DFT results

PET-MAD-S 1.6 (machine-learned potential) run on hexagonal HfN (space group P6₃/mmc), starting prototype: NiAs finished: cell volume per atom = 12.0 A^3/atom; vs experiment: HfN (Fm-3m): volume 11.53 Å³/atom (diffraction)